First-principles data

As measured, CeOs4P12 (Im-3) has an optical gap of 0.3 eV (filled skutterudite, optical). vdW-DF3-opt2 gives filled skutterudite CeOs4P12 a calculated least direct gap of 0.23 eV. HSEsol gives zhangpeishanite (BaClF) a calculated least direct gap of 6.65 eV. Experiment gives TlHgCl3 (Pnma) a band gap of 2.74 eV (single crystal, 292 K, optical absorption edge). QSGW with the vertex predicts that TlHgCl3 (space group Pnma) (on the r2SCAN+rVV10 structure) has a calculated least direct gap of 4.78 eV. B3LYP gives K2PdSe10 (space group Pbam) (remark: it relaxed far from the starting structure) a calculated least direct gap of 2.41 eV. B3LYP predicts that Ba3Cs2O14P4 (space group P2_12_12_1) has a calculated least direct gap of 6.63 eV. Experiment gives BiClS (Pnma) a band gap of 1.89 eV (SbSI type). HISS gives demicheleite-(Cl) (BiClS) (on the r2SCAN+rVV10 structure) a calculated least direct gap of 2.93 eV. B3LYP predicts that Br2LaS2Sb (space group P2_1/c) (on the r2SCAN+rVV10 structure) (remark: it relaxed far from the starting structure) has a calculated least direct gap of 3.45 eV. Experiment gives AlCaN3Si (alloy, Cmc21) a band gap of 5.0 eV. HSE06 predicts that AlCaN3Si (space group Cc) (on the r2SCAN structure) has a calculated least direct gap of 4.76 eV. Experiment gives NaAsSe2 (Pc) an optical gap of 1.87 eV (roughly, from a Tauc plot that assumes a direct gap, at room temperature, by diffuse reflectance, on a powder). HSE06+D3 gives NaAsSe2 (space group Pbca) a calculated least direct gap of 1.62 eV. r²SCAN0 gives alpha-Li3N a calculated least direct gap of 3.22 eV. When CdS4Yb2 (Fd-3m) is measured, the band gap is 2.5 eV (spinel). B3LYP predicts that CdS4Yb2 thiospinel has a calculated least direct gap of 1.81 eV. In the lab, BaO6SrTi2 (alloy, Pm-3m) shows a smallest direct gap of 3.96 eV (film, optical transmittance). revPBE gives BaO6SrTi2 (space group Fm-3m) a calculated least direct gap of 1.80 eV. HSEsol gives cryolite (AlF6Na3) a calculated least direct gap of 9.35 eV. When MgTe (P63mc) is measured, the band gap is 3.49 eV (β, wurtzite, direct). G0W0 from r²SCAN predicts that wurtzite MgTe (on the r2SCAN+rVV10 structure) has a calculated least direct gap of 4.12 eV. r²SCAN0 gives Mn4Nb2O9 (space group P-3c1) a calculated least direct gap of 4.77 eV. When O4VY (I41/amd) is measured, the band gap is 3.5 eV (host of activated phosphor). HSE06 with spin-orbit coupling gives zircon-type O4VY (on the r2SCAN structure) a calculated least direct gap of 4.49 eV. G0W0 from PBE predicts that Cs2AgVS4 (space group Fddd) (on the r2SCAN+rVV10 structure) has a calculated least direct gap of 3.06 eV. Experimentally, F3In (R-3c) has a band gap of 8.2 eV. CAM-B3LYP predicts that F3In (space group R-3c) (on the r2SCAN structure) has a calculated least direct gap of 9.61 eV. Experimentally, CoP2 (P21/c) has a band gap of 0.34 eV (powder, temperature dependence of resistivity). HSE06 gives CoP2 (space group P2_1/c) a calculated least direct gap of 0.57 eV. r²SCAN0 predicts that Ba3Se7Th (space group Imm2) has a calculated least direct gap of 2.80 eV. Measurements on Cl5KPb2 (P21/c) find a band gap of 4.79 eV (monoclinic). G0W0 from r²SCAN, plus r²SCAN's shift by spin-orbit coupling predicts that Cl5KPb2 (space group P2_1/c) (on the r2SCAN+rVV10 structure) (remark: it relaxed far from the starting structure) has a calculated least direct gap of 5.07 eV. In the lab, NaNbO3 (Pbcm) shows a smallest direct gap of 4.45 eV (295 K, spectroscopic ellipsometry). HSE06+D3 gives antiferroelectric orthorhombic NaNbO3 (space group Pbcm) a calculated least direct gap of 3.95 eV. B3LYP gives MoO7TeZn2 (space group P2_1) (on the r2SCAN structure) a calculated least direct gap of 5.15 eV. In the lab, In2Te3 (F-43m) shows a smallest direct gap of 1.14 eV (298 K). G0W0 from r²SCAN, plus r²SCAN's shift by spin-orbit coupling gives In2Te3 (space group Imm2) (on the r2SCAN+rVV10 structure) a calculated least direct gap of 1.09 eV. In the lab, SrTe (Fm-3m) shows a smallest direct gap of 3.6 eV (optical spectroscopy). HSE06, corrected for spin-orbit coupling gives rock-salt SrTe a calculated least direct gap of 3.03 eV. Measurements on PbCO3 (Pnma) find a band gap of 4.4 eV. r²SCAN+rVV10, corrected for spin-orbit coupling predicts that cerussite (PbCO3) (space group Pnma) has a calculated least direct gap of 3.47 eV. As measured, Ba3Se9Ta2 (P21/c) has a band gap of 1.6 eV (monoclinic Ba3TM2Se9 type, powder, 298 K, UV-vis diffuse reflectance). r²SCAN-L gives Ba3Se9Ta2 (space group P2_1/c) a calculated least direct gap of 1.49 eV. In the lab, Al2O3 (R-3c) shows a band gap of 8.8 eV (α (sapphire)). B3LYP gives alpha-Al2O3 (space group R-3c) (on the r2SCAN structure) a calculated least direct gap of 8.60 eV. Experimentally, La2O7Ti2 (P21) has a band gap of 3.8 eV (monoclinic perovskite). PBE+D3 gives monoclinic La2O7Ti2 a calculated least direct gap of 2.93 eV. HSE06+D3 predicts that Ba2B6O9(OH)4 (space group P21) has a calculated least direct gap of 7.37 eV. r²SCAN+D3 gives AsCs3Nb2Se11 (space group Cc) a calculated least direct gap of 1.54 eV. r²SCAN0 predicts that HI3O9Sr (space group P2_1/c) (on the r2SCAN structure) has a calculated least direct gap of 5.59 eV.